tetragonal BaLa$_3$Mg$_{10}$Si$_6$ [I4mm, #107] was studied in DFT-r2SCAN, where its volume equals 23 Å³ per atom.
In the lab, Cs2NaCrF6 (R-3m) shows a volume of 17.06 Å³/atom (diffraction). Cs2NaCrF6 [Fm-3m] was studied in DFT-r2SCAN, where its volume equals 16 Å³ per atom.
In the lab, CoSe2 (Pa-3) shows a volume of 16.76 Å³/atom (diffraction). Within SevenNet-0 (machine-learned potential), cubic cobalt diselenide [Pa$\bar{3}$, #205] is found to have a volume of 17 Å³ per atom.
tetragonal Nb$_7$Mo [I4/mmm, #139] was studied in MACE-MPA-0 (machine-learned potential), where its volume equals 18 Å³ per atom.
Within SevenNet-l3i5 (machine-learned potential), monoclinic Cu$_2$TlInTe$_4$ [C2, #5] is found to have a volume of 32 Å³ per atom.
hexagonal Ca$_3$IrIn$_3$Ge$_2$ [P$\bar{6}$2m, #189] was studied in DFT-PBEsol, where its volume equals 22 Å³ per atom.
Mg4Au6InHg [P2/m] was studied in PET-MAD-S 1.6 (machine-learned potential), where its volume equals 18 Å³ per atom.
cubic Mg$_2$Pd$_6$B [Fm$\bar{3}$m, #225] was studied in DFT-PBEsol, where its volume equals 14 Å³ per atom.
rhombohedral Na$_3$LaCl$_6$ [R$\bar{3}$, #148] was studied in SevenNet-0+D3(BJ) (machine-learned potential), where its volume equals 28 Å³ per atom.
Within DFT-r2SCAN, MgSn4Te5 [I4/m] is found to have a volume of 31 Å³ per atom.
When AgGaP2Se6 (P-31c) is measured, the volume is 23.44 Å³/atom (diffraction). Within rev-vdW-DF2, monoclinic AgGaP$_2$Se$_6$ [C2, #5] is found to have a volume of 24 Å³ per atom.
Within OFR2, cubic K$_2$NaUCl$_6$ [Fm$\bar{3}$m, #225] is found to have a volume of 30 Å³ per atom.